Calculated properties

Compound, Symmetry, System, Method, Remark, Highest-frequency Γ mode without LO–TO splitting [cm⁻¹], observed
Al₂AsIn₂N₃, Cm, on the lattice of In2Al2N3P, PET-MAD-S 1.6 (machine-learned potential), without LO-TO splitting, 697, -
SrO, P42/mnm, on the lattice of BaO, PBEsol, without LO-TO splitting, 363, unstrained SrO (Fm-3m): highest zone-centre phonon = 224.2 cm⁻¹ (TO mode)